Calculations on dicerium trioxide (Ce<sub>2</sub>O<sub>3</sub>) [No. 164] with r2SCAN yield a volume of 15.8 Å3/atom. In the lab, Ce2O3 (P321) shows a volume of 15.80 Å³/atom (diffraction). Calculations on H in an interstitial position in Ga<sub>2</sub>BeO<sub>4</sub> [No. 122] with the study of a defect in DD-RSH-CAM (on r²SCAN's structures) yield a donor depth below the CBM calculated with DD-RSH-CAM of 0.94 eV, an E<sub>A</sub> − E<sub>VBM</sub> of the defect (DD-RSH-CAM) of 5.58 eV and a DD-RSH-CAM depth of the defect's deepest level from the nearer band edge of 0.94 eV. Calculations on tetragonal CoSe [P4/nmm] with r2SCAN yield a formation energy of -0.21 eV/atom. In the lab, CoSe (P63/mmc) shows a formation enthalpy of -14.6 kcal/mol, or -0.317 eV/atom (298 K). Calculations on Hf<sub>2</sub>CO<sub>2</sub> [No. 164] with r2SCAN yield a modulus of rigidity of 124 GPa and a Young's modulus (Y) of 318 GPa. Calculations on the (10-10) surface of Pd9P [P-62m] with r2SCAN yield an E<sub>surf</sub> of 1.50 J m⁻². With r2SCAN, we obtain for Mg2CuIn [P4/mmm] a magnetic moment per atom of 0.00 μB/atom. With HSE06+D3, we obtain for GaBeAsI [No. 119] a magnetic moment per atom of 0.00 μB/atom. With r²SCAN+rVV10, we obtain for Cu<sub>3</sub>Sr<sub>2</sub>LiSe<sub>4</sub> [No. 31] a density ρ of 5.62 g/cm^3 and a cohesive energy per atom of 4.08 eV/atom. Calculations on lithium aluminum disulfide (LiAlS<sub>2</sub>) [No. 33] with HSE06 yield a computed minimum direct energy gap of 5.38 eV. Calculations on BP with dopant densities of 10^19.05 cm⁻³ for Be and 10^16 cm⁻³ for O after growth at 1100 °C with anion share 1 with VASP (PBEsol with hybrid band edges) (remark: in holes, at the solubility limit; an upper limit) yield a log10 doping limit (cm⁻³) of 0.0000. With r2SCAN, we obtain for B2 AuMg(110) surface [No. 221] an E<sub>surf</sub> of 0.92 J m⁻². Calculations on TiC-gated MOS stack of 2.9-nm-thick HfO<sub>2</sub> on 0.4-nm-thick SiO<sub>2</sub> incorporating 3 N at the oxygen plane, 4 Ga at the contact plane and 3 B at the second atomic plane with our DFT code (PBE) yield a V<sub>GS</sub>(th) of 0.385 V, a decimal logarithm of the gate-oxide leakage current density of -7.67 A/cm², a channel sheet carrier density of 4.92 10¹²/cm², an effective workfunction of 4.59 eV and a work of separation per unit area of 4.06 J m⁻². Calculations on In<sub>2</sub>Ta<sub>2</sub>C [No. 166] with r2SCAN yield a volume of 17.1 Å3/atom. Calculations on +0.6% strained GaP with Zn doping of 1 × 10¹⁶ cm⁻³ with VASP (r²SCAN) yield an E<sub>b</sub> of 52.6 meV, a r.m.s. radius of 2.16 nm and a dopant freeze-out temperature of 125 K. With PBEsol, we obtain for Heusler SnCuRh<sub>2</sub> [No. 225] a volume of 14.4 Å3/atom. When it is measured, the volume is 14.51 Å³/atom (diffraction). Calculations on AlNa<sub>2</sub>K<sub>3</sub>O<sub>4</sub> [No. 134] with PBE yield a formation energy of -1.61 eV/atom. Calculations on Al<sub>2</sub>TeO<sub>6</sub> [No. 136] with HSE06 yield a computed minimum direct energy gap of 4.29 eV. Calculations on LiSe [Fm-3m] with PBE yield a volume of 18.3 Å3/atom. With r²SCAN+rVV10, we obtain for ZnBa<sub>4</sub>O<sub>2</sub>N<sub>2</sub> [No. 139] a volume of 21.6 Å3/atom. Calculations on Mg<sub>2</sub>CaF<sub>6</sub> [No. 162] (ion: Mn2+) with r²SCAN+U, scaled to measurement yield a r²SCAN+U emission energy E<sub>em</sub> of Mn²⁺ of 2.02 eV. With r²SCAN+rVV10, we obtain for CdAs2O6 [P-31m] an electron effective mass m* of 0.29 m_e. Calculations on PtRb<sub>2</sub>As<sub>2</sub> [No. 63] with HSE06 yield a computed minimum direct energy gap of 1.21 eV. Calculations on PbNi<sub>2</sub>Nd<sub>4</sub>Sb<sub>3</sub> [No. 160] with r2SCAN (remark: 4f moments left out) yield a magnetic moment per atom of 0.00 μB/atom. With PBE, we obtain for Tc<sub>2</sub>Ce [No. 227] a formation energy of -0.04 eV/atom. Calculations on interstitial H in Cs2Cu2ZrTe4 [C222] with the study of a defect (r²SCAN, against HSE06's band edges) yield a defect formation energy for a midgap Fermi level, minimized over the allowed atomic chemical potentials of 1.79 eV and a formation energy of H_i⁺ at the VBM relative to H<sub>2</sub> gas of 1.05 eV. With r2SCAN, we obtain for NbIO<sub>6</sub> [No. 148] a magnetic moment per atom of 0.00 μB/atom. Calculations on zinc-blende beryllium telluride with HSE06 yield a magnetic moment per atom of 0.00 μB/atom. Calculations on a 20 µm thick 3C-BN layer doped at 2 × 10¹⁵ cm⁻³ with PBE electron-phonon scattering with PBE bands corrected to HSE06, in an energy-diffusion equation yield a drift velocity of electrons at breakdown of 1.64 10⁷ cm/s. Calculations on m-Ni<sub>4</sub>B<sub>3</sub>(11-1) surface with RPBE yield an E<sub>ads</sub>(C) from RPBE of 2.50 eV, an E<sub>ads</sub>(O) from RPBE of -0.28 eV and a difference in energy of adsorption (C minus O) at the GGA-RPBE level of 2.78 eV. Calculations on 4H-SiC with aluminum and tin doping concentrations of 10^20.5 and 10^17.2 cm^-3, respectively, grown at 1950 °C, an anion share of 1 and a hydrogen pressure of 10^−1 bar with VASP (PBEsol with hybrid band edges) (remark: hydrogen from H2 or its compound with the anion, whichever gives it the lower chemical potential; in holes, at the solubility limit) yield a log10 doping limit (cm⁻³) of 17.60. Calculations on Ge(iPr)Cl2(N(C(C)C)C(C)CF), 400 °C with B3LYP-D3(BJ) yield a reaction energy on the oxide surface of -0.48 eV. With r²SCAN+rVV10, we obtain for LiNpO4 [Cmmm] a density ρ of 7.19 g/cm^3, a formation energy ΔE<sub>cp</sub> relative to the most competing phases of 32 meV per atom and a cohesive energy per atom of 5.57 eV/atom.